Computed values

V4GaGe (P4/mmm) / PBEsol / volume 13.3 Å³/atom
ErCoC (P42/mmc) / MACE-MPA-0 (machine-learned potential) / volume 14.7 Å³/atom
EuI2 (Pbca) / r2SCAN / volume 41.3 Å³/atom; vs measured: EuI2 (Pnma): volume = 41.82 Å³/atom (293 K, diffraction)
ordered Cd₀.₂₅Zn₀.₆₂₅Hg₀.₁₂₅S₀.₂₅Te₀.₇₅ (Amm2, orthorhombic) / r2SCAN / volume 28.4 Å³/atom